Relaxed structures from a DFT study of As on O's site in ZrO2 (P21/c)

They can include metastable forms and reference structures, such as a clean host or a free molecule. Learned potentials proposed many of the starting structures, and made any amorphous part.

A periodic cell (AsO47Zr24, charge +6, net moment 1 μB), relaxed in DD-RSH-CAM with forces of up to 0.28 eV/Å left:
72
Lattice="6.0144 -5.2253 -5.2696 6.0144 5.2253 -5.2696 3.4302 0 10.5104" pbc="T T T"
O 8.581 0.933 -7.158
Zr 10.233 -0.253 -6.917
Zr 7.331 -2.812 -6.402
Zr 7.359 2.372 -6.374
O 9.097 -1.708 -6.029
O 10.871 1.224 -5.376
O 11.587 -1.23 -5.342
O 6.23 -1.312 -5.158
O 6.21 3.914 -5.182
Zr 10.218 -2.337 -4.483
O 8.151 -3.612 -4.356
O 8.115 1.671 -4.414
Zr 9.882 2.623 -4.239
Zr 6.638 -5.07 -3.844
Zr 6.868 0.154 -3.761
Zr 12.215 0.189 -3.747
O 8.654 -1.288 -3.397
O 5.326 -3.923 -2.767
O 5.428 1.285 -2.782
As 8.334 -2.909 -2.679
O 10.579 1.304 -2.732
O 11.096 -1.305 -2.649
O 5.85 3.843 -2.627
O 5.771 -1.37 -2.532
O 7.741 -4.581 -1.992
O 7.773 0.715 -1.896
O 12.935 0.907 -1.925
O 2.573 0.953 -1.829
Zr 9.559 -0.19 -1.563
Zr 4.199 -0.24 -1.53
Zr 6.659 2.312 -1.232
Zr 6.291 -2.828 -1.046
O 8.347 -2.012 -1.034
O 8.333 3.404 -0.97
O 2.953 -1.59 -0.543
O 4.995 1.229 -0.128
O 10.133 1.217 -0.14
O 5.407 -1.362 0.046
O 10.5 -1.32 0.068
O 7.271 -3.512 0.68
O 12.455 1.637 0.694
O 7.289 1.701 0.692
Zr 9.025 -2.517 1.096
Zr 9.015 2.753 1.084
Zr 6.207 0.108 1.406
Zr 11.214 0.186 1.506
O 7.814 -0.944 1.713
O 12.908 -0.966 1.81
O 7.876 4.317 1.753
O 9.69 -3.903 2.513
O 4.613 -1.203 2.515
O 9.631 1.291 2.475
O 3.969 1.676 2.643
O 10.073 -1.369 2.746
O 10.134 3.831 2.744
O 6.595 0.829 3.265
Zr 8.523 -0.22 3.689
Zr 8.57 4.955 3.672
Zr 3.52 -0.271 3.93
Zr 5.703 -2.904 4.18
Zr 5.678 2.433 4.188
O 7.356 3.466 4.428
O 7.301 -1.664 4.453
O 9.242 -3.972 5.112
O 9.239 1.223 5.09
O 4.11 1.213 5.213
O 4.579 -1.336 5.384
O 6.441 1.632 5.982
Zr 8.062 -2.377 6.324
Zr 8.099 2.743 6.318
Zr 5.23 0.181 6.827
O 6.863 -0.99 7.192

A periodic cell (AsO47Zr24, charge +6, atomic moments summing to 0.8 μB), relaxed in r2SCAN with forces of up to 0.45 eV/Å left:
72
Lattice="6.0144 -5.2253 -5.2696 6.0144 5.2253 -5.2696 3.4302 0 10.5104" pbc="T T T"
O 8.573 0.921 -7.123
Zr 10.247 -0.246 -6.919
Zr 7.329 -2.812 -6.398
Zr 7.345 2.378 -6.373
O 9.11 -1.719 -6.054
O 11.611 -1.219 -5.361
O 10.85 1.22 -5.368
O 6.254 -1.319 -5.166
O 6.23 3.913 -5.197
Zr 10.232 -2.34 -4.475
O 8.193 -3.653 -4.386
O 8.075 1.721 -4.345
Zr 9.867 2.638 -4.22
Zr 6.659 -5.089 -3.853
Zr 6.868 0.139 -3.756
Zr 12.2 0.195 -3.758
O 8.661 -1.245 -3.423
O 5.33 -3.92 -2.76
O 5.396 1.276 -2.769
As 8.33 -2.934 -2.669
O 11.11 -1.325 -2.664
O 10.544 1.301 -2.726
O 5.873 3.83 -2.634
O 5.8 -1.382 -2.541
O 7.73 -4.595 -1.96
O 12.902 0.877 -1.893
O 7.731 0.66 -1.833
O 2.559 0.935 -1.811
Zr 9.55 -0.195 -1.556
Zr 4.21 -0.235 -1.529
Zr 6.656 2.317 -1.247
Zr 6.283 -2.829 -1.041
O 8.36 -2.02 -1.027
O 8.366 3.369 -1.021
O 2.949 -1.597 -0.556
O 4.988 1.23 -0.138
O 10.096 1.221 -0.12
O 5.409 -1.349 0.042
O 10.529 -1.312 0.057
O 7.236 -3.46 0.729
O 12.431 1.657 0.716
O 7.233 1.776 0.748
Zr 9.027 -2.498 1.1
Zr 9.017 2.753 1.09
Zr 6.179 0.122 1.414
Zr 11.202 0.186 1.507
O 7.845 -0.881 1.66
O 7.91 4.379 1.693
O 12.939 -0.931 1.762
O 9.662 -3.893 2.529
O 4.661 -1.226 2.52
O 9.61 1.306 2.499
O 4.006 1.634 2.634
O 10.101 -1.36 2.731
O 10.151 3.835 2.726
O 6.578 0.778 3.317
Zr 8.522 -0.214 3.687
Zr 8.57 4.965 3.669
Zr 3.537 -0.278 3.926
Zr 5.679 -2.892 4.163
Zr 5.669 2.426 4.171
O 7.326 -1.707 4.408
O 7.393 3.415 4.366
O 9.217 -3.977 5.128
O 9.218 1.216 5.104
O 4.085 1.214 5.225
O 4.609 -1.338 5.378
O 6.418 1.664 6.012
Zr 8.068 -2.39 6.319
Zr 8.107 2.73 6.314
Zr 5.222 0.18 6.826
O 6.882 -0.969 7.155
